First-principles data

Compound & Symmetry & Case & Theory & Remark & Result & measured \\
\hline
Cu$_3$Zn & P4/mmm, tetragonal & - & DFT (r2SCAN) & - & density of states N(E) averaged over approximately E$_F$ ± 0.2 eV 0.281 states/eV per atom; mean carrier speed at the Fermi energy 10.07 10⁵ m/s; ħω_p (directional average) 8.906 eV; Drude ħω_p (ab-plane component) 8.926 eV; unscreened plasma frequency along c 8.867 eV; bulk resistivity × MFP, directional mean 7.161 10⁻¹⁶ Ω m² & - \\
Cu$_2$SiS$_3$ & Cmc2$_1$, orthorhombic & -2% uniaxial deformation along [100] & DFT (r2SCAN) & - & calculated band gap E$_g$ 1.5 eV & unstrained Cu2SiS3 (Cc): band gap = 2.56 eV (powder) \\
V$_4$C$_2$PS & P$\bar{6}$m2, hexagonal & - & hybrid DFT (HSE06) & doubtful: it includes the strain energy of another functional's geometry & ΔE$_f$ -0.8 eV per atom & - \\
GaB$_3$N$_3$As & P3m1, trigonal & - & DFT-PBEsol & - & bulk elastic modulus 216 GPa & - \\
HfZr3Ga4Sb4 & I4mm & - & HISS & - & calculated band gap E$_g$ 0.0 eV & - \\
HfTiSe2Te2 & P3m1 & - & rVV10 & - & V/N 27 Å^3/atom & - \\
zinc-blende BeSe & F-43m & +0.8% biaxial strain in the (110) plane & hybrid DFT (HSE06) & - & calculated band gap E$_g$ 3.5 eV & unstrained BeSe (F-43m): band gap = 4.2 eV \\
MgTaSb & P4/nmm, tetragonal & in the unit cell of MgHfSb & DFT (LDA) & - & calculated band gap E$_g$ 0.0 eV & - \\